PET-OMAD-S (machine-learned potential) predicts that rhombohedral vanadium niobium carbide VNbC2 (R-3m) has a mean atomic volume of 9.9 Å³/atom.
PBE gives trigonal hafnium tungsten aluminum carbide Hf2W2AlC3 (P-3m1) a mean atomic volume of 13.4 Å³/atom.
PBEsol predicts that trigonal titanium molybdenum aluminum carbide Ti3Mo3Al2C4 (P3m1) (P = 5 GPa) has a mean atomic volume of 11.9 Å³/atom.
PBE gives RuCuAl2 (P4/mmm) (remark: without LO-TO splitting) an ω_max(Γ) of 396 cm^-1.
r2SCAN+rVV10 predicts that monoclinic Ba2SiN2Cl2 (C2/m) has an E_form of -1.66 eV atom⁻¹.
r2SCAN gives rock salt cesium fluoride (P = 3 GPa) a direction-averaged hole mass mh (harmonic mean) of 1.651 mₑ.
GFN1-xTB (tight binding) gives monoclinic B4N3P (Cm) (biaxially strained by +1.5% in the (001) plane) an electron effective mass m* of 2.07 mₑ.
PBE gives hexagonal tin phosphide Sn3P4 (P63/m) a ρ of 3.771 g/cc, an average nearest-neighbor distance ⟨dNN⟩ of 2.544 Å, an a-axis length of 10.88 Å, a unit cell dimension c of 4.128 Å and a mean distance between the phosphorus site and the 3 closest atoms of 2.560 Å.
PBEsol gives hexagonal ordered Ru2Ge0.5Si0.5 (P-6m2) (P = 6 GPa) a mean atomic volume of 13.1 Å³/atom.
MACE-MPA-0 (machine-learned potential) gives Heusler Rh2CuSn (biaxially strained by +3.6% in the (001) plane) a mean atomic volume of 15.5 Å³/atom. Measurements on unstrained Rh2CuSn (Fm-3m) find a volume of 14.51 Å³/atom (diffraction).
rigid-ion Morse (force field) gives tetragonal strontium zirconium titanium oxide Sr2ZrTiO6 (P4/mbm) a B0 of 164 GPa.
PBE+U predicts that monoclinic VTeO3F (P21/m) has an E_form of -2.12 eV atom⁻¹.
PBE predicts that wurtzite beryllium oxide (+3% axial strain in the [11-20] direction) has a computed direct band gap of 7.233 eV. Experiment gives unstrained BeO (wurtzite, P63mc) a band gap of 10.59 eV.
r2SCAN gives alpha-tungsten monoboride (-4.5% axial strain in the [001] direction) a ⟨ε⊥⟩ of 1.353 %.
GFN1-xTB (tight binding) gives Si2CGe (P3m1) (-2% biaxial strain in the (10-10) plane) a mean atomic volume of 16.2 Å³/atom.
PBE0@PBE gives WMoS3Se (P3m1) (+2% biaxial strain in the (0001) plane, other dimensions held) a computed VBM–CBM gap of 1.73 eV.
rSCAN gives Ga2AlN3 (Imm2) a mean atomic volume of 11.0 Å³/atom.
PBEsol predicts that trigonal mercury magnesium zinc sulfide Hg2MgZnS4 (P3m1) (P3m1 ordered phase, 40% dissimilar pairs) has an a-axis length of 4.018 Å, a unit cell dimension c of 13.22 Å, a ρ of 5.562 g/cc and an average nearest-neighbor distance ⟨dNN⟩ of 2.428 Å.
PBEsol gives zinc blende ZnTe a B0 of 50 GPa. Experiment gives ZnTe (F-43m) a bulk modulus of 52.8 GPa (zincblende, low-temperature limit).
WC gives rhombohedral yttrium indium nitride YInN2 (R-3m) a computed direct band gap of 1.660 eV.
rigid-ion Morse (force field) gives cubic cuprous oxide (Pn-3m) (strained +6.75% in shear between [001] and [110]) (remark: without LO-TO splitting) an ω_max(Γ) of 707 cm^-1. Experiment gives unstrained Cu2O (cuprite, Pn-3m) a highest zone-centre phonon of 605 cm⁻¹ (single crystal, infrared reflectance with Kramers-Kronig transformation).
PBE gives CsRbO (F-43m) (-1.5% biaxial strain in the (001) plane) (remark: doubtful) a direction-averaged hole mass mh (harmonic mean) of 2.261 mₑ.
PBE predicts that trigonal InVCSn (P3m1) (P = 1.5 GPa) has a computed VBM–CBM gap of 0.00 eV.
GLLB-SC gives HfZrO4 (Pc) (-1.5% biaxial strain in the (001) plane) a computed VBM–CBM gap of 7.12 eV.